1. ScNi3B2 (No. 74): r²SCAN density of states within about 0.4 eV of the Fermi energy 0.493 states/eV per atom
2. Ti3SiO (No. 63), substitutional N on the O site, 1 in 6: r²SCAN substitution energy E_sub 1.51 eV
3. Zr4V3N7 (No. 160), substitutional Sc on the Zr site (site 2 of 4), 25% Sc: SOGGA11 density of states within about 0.4 eV of the Fermi energy 0.529 states/eV per atom
4. Lu2Si2O7 (P21/c), (010) surface, 15.9 Å film: r²SCAN calculated E_gap 4.68 eV [lab value: bulk Lu2Si2O7 (C2/m): optical gap 7.15 eV (10 K, exciton peak in synchrotron VUV luminescence excitation)]
5. MgHg2SSe2 (No. 36): HSE12 conduction-band effective mass 0.13 m0
6. InGa5TeSeS4 (Cm): HSE06+D3(BJ) (remark: doubtful: it includes the strain energy of another functional's geometry) mixing energy relative to InGa5TeSe5 and InGa5TeS5 in the Cm structure -2.829 meV atom⁻¹
7. Sc4Sb4Se3S (I4mm): r²SCAN mixing energy relative to ScSbS and ScSbSe in the P4/nmm structure 4.982 meV atom⁻¹
8. YGeS (100) surface (No. 129), 11.2 Å film: GGA-PBEsol γ_surf 1.24 J/m2